DFT results

We ran r²SCAN on γ-zirconium monohydride (at 3 GPa) and found that its density of states within about 0.2 eV of the Fermi level is 0.462 states/eV per atom and its mean Fermi velocity is 4.013 10⁵ m/s.
We ran AM05 on L10 FeNi in P4/mmm, #123 (+2% biaxial strain in the (001) plane) (remark: without LO-TO splitting) and found that its top optical phonon is 307 cm-1.
We ran AM05 on Ni3CuAl2 in P-6m2 and found that its volume is 11.5 Å³/atom.
When ordered Mg₂Si₀.₅Ge₀.₅ in R3̄m, #166 (+0.8% biaxial strain in the (0001) plane) is calculated with PET-MAD-S 1.6 (machine-learned potential), the lowest optical phonon at the zone centre (negative if imaginary) is 112.0 cm⁻¹.
We ran SCAN on rock-salt titanium carbide in Fm3̄m, #225 (at 7.5 GPa) and found that its theoretical band gap is 0.00 eV.
When GeBi2Sb2Te7 in P3m1 is calculated with LDA (remark: doubtful: the gap is so narrow that the bands may be inverted), the mean electron mass is 0.10 m_e.
When α-bismuth triborate is calculated with GGA-PBE (remark: doubtful: it relaxed to a cell whose proportions differ from the given one's by over 8%), the static permittivity is 8.3. In the lab, it shows a static permittivity of 12 (α, single crystal, 298 K, component eps11, constant stress).
When platinum (Pt) in Fm3̄m, #225 (at 4 GPa) is calculated with MEAM (force field), the volume is 14.8 Å³/atom. Experiment gives Pt (Fm-3m) at ambient pressure a volume of 15.08 Å³/atom (diffraction).